{"compound": "K₂NaP", "space_group": "F-43m, no. 216", "method": "PBEsol", "remark": "doubtful: two programs disagree under PBEsol", "isotropic aggregate VS [km s⁻¹]": 2.005, "Debye temperature ΘD from the average sound velocity [K]": 224.3}
{"compound": "Sc₂NiAs", "space_group": "Amm2, no. 38", "system": "-1% biaxial strain in the (001) plane", "method": "PET-OMat-S (machine-learned potential)", "E_strain [meV atom⁻¹]": 2.337, "direction-averaged in-plane stress σip (positive for tension) [GPa]": -2.081}
{"compound": "silicon(IV) sulfide", "space_group": "P3₂21, no. 154", "system": "at 1.5 GPa", "method": "HSE06", "remark": "without LO-TO splitting", "ω_max(Γ) [cm^-1]": 563, "expt.": "SiS2 (bulk chain structure of edge-sharing tetrahedra, Ibam) at ambient pressure: highest zone-centre phonon 630 cm⁻¹ (Raman)"}
{"compound": "Ba₂Rh", "space_group": "Fm-3m, no. 225", "method": "WC+SOC", "electronic density of states near the Fermi level (within about 0.2 eV) [states/eV per atom]": 0.793, "mean Fermi velocity ⟨vF⟩ [10⁵ m/s]": 4.031}
{"compound": "silver tetrachloroaurate", "space_group": "C2/c, no. 15", "system": "-2% biaxial strain in the (001) plane", "method": "r2SCAN+D3(BJ)", "lowest optical phonon frequency at Γ (imaginary shown as negative) [cm^-1]": 27.22}
{"compound": "TaAu", "space_group": "Cmme, no. 67", "method": "r2SCAN", "λ": 0.595, "mean free path of electrons at room temperature [nm]": 6.603}
{"compound": "CdHg₂ZnTeS₃", "space_group": "Amm2, no. 38", "system": "+4.5% shear strain between [010] and [001]", "method": "GAM", "computed E_gap [eV]": 0.15}
{"compound": "Ca4SbTe2Cl", "space_group": "I4/mmm", "method": "PET-MAD-S 1.6 (machine-learned potential)", "elastic stiffness c44 [GPa]": 20.38, "maximum phonon frequency at Γ (simulation cell) [cm^-1]": 190.5, "Hill-averaged Poisson ratio": 0.210, "polycrystalline longitudinal elastic wave velocity vl [km s⁻¹]": 4.233, "isotropic aggregate VS [km s⁻¹]": 2.565, "Debye temperature ΘD from the average sound velocity [K]": 267.7}
{"compound": "TaNi6Sn", "space_group": "P4/mmm", "system": "+2% biaxial strain in the (110) plane", "method": "HSE06", "computed E_gap [eV]": 0.00}
{"compound": "L12 NbCo3", "space_group": "Pm-3m", "method": "HSEsol", "computed E_gap [eV]": 0.00}
{"compound": "Hf₃Pd", "space_group": "P4/mmm, no. 123", "method": "HSE06", "heat of formation [eV per atom]": -0.37}
{"compound": "Ba₂SiGeO₆", "space_group": "P2₁, no. 4", "method": "PBEsol", "volume [Å³ per atom]": 16.3}